1. trigonal Ti<sub>2</sub>WS<sub>2</sub>Se<sub>4</sub> [P3m1]: r2SCAN+D3(BJ) lattice constant a 3.355 Å, lattice constant c 19.55 Å, density 5.750 g/cm³, mean distance to the nearest neighbour 2.505 Å, shortest distance from W to its first shell of neighbours 2.451 Å, longest distance from W to its first shell of neighbours 2.452 Å
2. trigonal Zn₂Sn₂TeSSe₂ [P3m1], at 2 GPa: r2SCAN+rVV10 lattice constant a 3.945 Å, lattice constant c 15.44 Å, density 5.473 g/cm³, mean distance to the nearest neighbour 2.544 Å, shortest distance from Se to its first shell of neighbours 2.698 Å, longest distance from Se to its first shell of neighbours 2.706 Å
3. orthorhombic Pb<sub>3</sub>SeTe<sub>2</sub> [Cmmm], at 4 GPa: r²SCAN lattice constant a 5.496 Å, lattice constant b 16.21 Å, lattice constant c 3.768 Å, density 9.456 g/cm³, mean distance to the nearest neighbour 3.220 Å, shortest distance from Pb to its first shell of neighbours 3.145 Å
4. hexagonal CrTiAs [P-62m]: r²SCAN lattice constant a 6.595 Å, lattice constant c 3.326 Å, density 6.950 g/cm³, mean distance to the nearest neighbour 2.478 Å
5. triclinic Al₂AgCuTe₄ [P1], +3% biaxial strain in the (001) plane: HSE lattice constant a 7.778 Å, lattice constant b 7.778 Å, lattice constant c 8.551 Å, density 5.015 g/cm³, mean distance to the nearest neighbour 2.624 Å, shortest distance from Al to its first shell of neighbours 2.530 Å
6. triclinic C<sub>30</sub>H<sub>15</sub>IN<sub>9</sub> [P1]: rVV10 lattice constant a 7.027 Å, lattice constant b 7.522 Å, lattice constant c 13.51 Å, density 1.602 g/cm³, mean distance to the nearest neighbour 1.189 Å, shortest distance from I to its first shell of neighbours 2.112 Å; vs experimental value: a = 7.074, b = 7.817, c = 13.842 Å (single crystal, 293 K, single-crystal X-ray diffraction, on the paper's own axes)
7. V3InGa2O9 [P21]: PBE+U lattice constant a 5.576 Å, lattice constant b 12.26 Å, lattice constant c 5.659 Å, β of the conventional cell 115.0 °
8. trigonal PtSn<sub>2</sub>Te<sub>6</sub> [P-3m1]: r2SCAN+rVV10 lattice constant a 4.117 Å, lattice constant c 18.23 Å, density 7.436 g/cm³, mean distance to the nearest neighbour 2.876 Å, shortest distance from Te to its first shell of neighbours 2.717 Å, longest distance from Te to its first shell of neighbours 3.585 Å
9. monoclinic Ag<sub>2</sub>CoY<sub>8</sub> [C2/m], uniaxial [001] strain of -0.75%: r²SCAN lattice constant a 17.49 Å, lattice constant b 5.252 Å, lattice constant c 6.728 Å, density 5.559 g/cm³, mean distance to the nearest neighbour 2.855 Å, shortest distance from Ag to its first shell of neighbours 2.866 Å
10. monoclinic Al<sub>4</sub>CuCo<sub>3</sub> [P2/m], uniaxial [001] strain of +1.2%: r²SCAN lattice constant a 4.065 Å, lattice constant b 2.787 Å, lattice constant c 8.517 Å, density 6.059 g/cm³, mean distance to the nearest neighbour 2.441 Å, shortest distance from Co to its first shell of neighbours 2.406 Å
11. monoclinic SnGeSe<sub>2</sub> [P2<sub>1</sub>/c]: r2SCAN+rVV10 lattice constant a 7.926 Å, lattice constant b 4.568 Å, lattice constant c 11.26 Å, density 5.691 g/cm³, mean distance to the nearest neighbour 2.611 Å, β of the conventional cell 90.98 °
12. rhombohedral AgCO<sub>3</sub> [R-3c]: r²SCAN lattice constant a 4.964 Å, lattice constant c 16.03 Å, density 4.891 g/cm³, mean distance to the nearest neighbour 1.489 Å, shortest distance from Ag to its first shell of neighbours 2.294 Å, longest distance from Ag to its first shell of neighbours 2.294 Å
13. tetragonal Tl<sub>2</sub>NaKCl<sub>8</sub> [I-4]: r²SCAN lattice constant a 6.768 Å, lattice constant c 14.97 Å, density 3.654 g/cm³, mean distance to the nearest neighbour 2.561 Å, shortest distance from K to its first shell of neighbours 3.103 Å, longest distance from K to its first shell of neighbours 3.241 Å
14. orthorhombic Sn<sub>3</sub>Ge<sub>4</sub>Si<sub>3</sub> [Imm2], biaxially strained by -0.75% in the (001) plane: HSE lattice constant a 4.122 Å, lattice constant b 4.122 Å, lattice constant c 29.56 Å, density 4.834 g/cm³, mean distance to the nearest neighbour 2.518 Å, shortest distance from Si to its first shell of neighbours 2.452 Å
15. orthorhombic InPd<sub>2</sub>Pt<sub>3</sub> [Fddd], biaxially strained by -3% in the (001) plane: r²SCAN lattice constant a 5.517 Å, lattice constant b 7.657 Å, lattice constant c 17.63 Å, density 16.29 g/cm³, mean distance to the nearest neighbour 2.748 Å, shortest distance from Pt to its first shell of neighbours 2.730 Å
16. Rh6PdCu [C2/m], -0.75% biaxial strain in the (001) plane: r²SCAN lattice constant a 8.417 Å, lattice constant b 11.30 Å, lattice constant c 7.623 Å, density 12.09 g/cm³, mean distance to the nearest neighbour 2.640 Å, shortest distance from Pd to its first shell of neighbours 2.673 Å
17. tetragonal Al<sub>4</sub>Co<sub>2</sub>RhRu [I4/mmm]: r²SCAN lattice constant a 4.122 Å, lattice constant c 11.57 Å, density 7.259 g/cm³, mean distance to the nearest neighbour 2.504 Å
18. tetragonal Co<sub>2</sub>Ru<sub>10</sub>Mo<sub>3</sub>Ta [I4/mmm], at 10 GPa: r²SCAN lattice constant a 5.341 Å, lattice constant c 14.96 Å, density 12.43 g/cm³, mean distance to the nearest neighbour 2.618 Å, shortest distance from Ru to its first shell of neighbours 2.598 Å, longest distance from Ru to its first shell of neighbours 2.724 Å
19. monoclinic V<sub>2</sub>FeS<sub>6</sub> [C2/m], uniaxial [010] strain of +1%: r2SCAN+D3(BJ) lattice constant a 14.78 Å, lattice constant b 3.214 Å, lattice constant c 6.846 Å, density 3.812 g/cm³, mean distance to the nearest neighbour 2.249 Å, shortest distance from V to its first shell of neighbours 2.172 Å
20. monoclinic NiMnPd<sub>6</sub>S<sub>8</sub> [P2/m], uniaxial [100] strain of +1%: r²SCAN lattice constant a 6.450 Å, lattice constant b 6.593 Å, lattice constant c 6.498 Å, density 6.065 g/cm³, mean distance to the nearest neighbour 2.308 Å, shortest distance from Ni to its first shell of neighbours 2.210 Å
21. tetragonal TlAuPd<sub>2</sub> [P4<sub>2</sub>/mmc], at 4 GPa: r²SCAN lattice constant a 6.682 Å, lattice constant c 6.083 Å, density 15.02 g/cm³, mean distance to the nearest neighbour 2.805 Å, shortest distance from Au to its first shell of neighbours 2.800 Å, longest distance from Au to its first shell of neighbours 3.341 Å
22. filled skutterudite Os<sub>4</sub>LaAs<sub>12</sub>, uniaxial [111] strain of -0.8%: r²SCAN lattice constant a 8.568 Å, density 9.500 g/cm³, mean distance to the nearest neighbour 2.503 Å, shortest distance from Os to its first shell of neighbours 2.455 Å, longest distance from Os to its first shell of neighbours 2.461 Å, mean transverse strain 0.212 %; vs experimental value: unstrained Os4LaAs12 (Im-3): a = 8.542 Å (single crystal, 295 K, single-crystal X-ray diffraction)
23. trigonal BiCo<sub>2</sub>O<sub>6</sub> [P-31m]: r²SCAN lattice constant a 4.874 Å, lattice constant c 4.605 Å, density 7.411 g/cm³, mean distance to the nearest neighbour 1.888 Å
24. tetragonal UGeTe [I4/mmm]: GGA-PBEsol lattice constant a 4.066 Å, lattice constant c 16.84 Å, density 10.45 g/cm³, mean distance to the nearest neighbour 2.943 Å; vs experimental value: a = 4.11 Å (tetragonal), density = 9.81 g/cm³ (tetragonal, X-ray density)
25. trigonal ZnHg<sub>3</sub>S<sub>2</sub>Te<sub>2</sub> [P3m1], biaxially strained by +1.2% in the (0001) plane: r²SCAN lattice constant a 4.387 Å, lattice constant c 14.14 Å, density 6.952 g/cm³, mean distance to the nearest neighbour 2.565 Å, shortest distance from Te to its first shell of neighbours 2.677 Å, longest distance from Te to its first shell of neighbours 2.825 Å
26. trigonal Sn<sub>4</sub>GeS<sub>4</sub>Se<sub>6</sub> [P3m1]: HSE06+D3 lattice constant a 3.700 Å, lattice constant c 31.09 Å, density 5.178 g/cm³, mean distance to the nearest neighbour 2.602 Å, shortest distance from Se to its first shell of neighbours 2.570 Å, longest distance from Se to its first shell of neighbours 2.670 Å
27. 3R-TaSe<sub>2</sub> [R3m]: r2SCAN+D3(BJ) lattice constant a 3.447 Å, lattice constant c 19.30 Å, density 8.497 g/cm³, mean distance to the nearest neighbour 2.591 Å, shortest distance from Ta to its first shell of neighbours 2.590 Å, longest distance from Ta to its first shell of neighbours 2.593 Å; vs experimental value: a = 3.428 Å (3R), density = 8.6 g/cm³ (3R)
28. triclinic C<sub>10</sub>H<sub>14</sub>MgN<sub>4</sub>O<sub>8</sub> [P-1], at 2 GPa: HSE06+D3 lattice constant a 5.089 Å, lattice constant b 6.882 Å, lattice constant c 9.484 Å, density 1.813 g/cm³, mean distance to the nearest neighbour 1.139 Å, shortest distance from N to its first shell of neighbours 1.309 Å
29. alpha-nitrogen (N), at 2 GPa: HSE06+D3 (remark: doubtful: the pseudopotential, basis or grid may have caused an error) lattice constant a 5.140 Å, density 1.371 g/cm³, change in volume -20.43 %; vs experimental value: N (α, Pa-3) at ambient pressure: a = 5.661 Å (below -237.6 C); N2 (α, cubic, Pa-3) at ambient pressure: density = 1.02 g/cm³ (X-ray)
30. triclinic C<sub>2</sub>H<sub>7</sub>N<sub>3</sub>O<sub>2</sub> [P-1], at 2 GPa: HSE06+D3 lattice constant a 4.137 Å, lattice constant b 6.195 Å, lattice constant c 8.275 Å, density 1.725 g/cm³, mean distance to the nearest neighbour 1.123 Å, shortest distance from N to its first shell of neighbours 1.028 Å; vs experimental value: C2H7N3O2 (P-1): a = 4.345, b = 6.295, c = 8.543 Å (single crystal, 293 K, single-crystal X-ray diffraction, on the paper's own axes)
31. monoclinic C<sub>2</sub>HgN<sub>2</sub>Se<sub>2</sub> [P2<sub>1</sub>/c], uniaxial [010] strain of -3%: HSE06+D3 lattice constant a 6.107 Å, lattice constant b 4.188 Å, lattice constant c 12.21 Å, density 4.370 g/cm³, mean distance to the nearest neighbour 1.540 Å, shortest distance from Se to its first shell of neighbours 1.820 Å
32. hexagonal CuSr [P6<sub>3</sub>/mmc]: GGA-PBEsol lattice constant a 4.251 Å, lattice constant c 15.22 Å, density 4.217 g/cm³, mean distance to the nearest neighbour 2.799 Å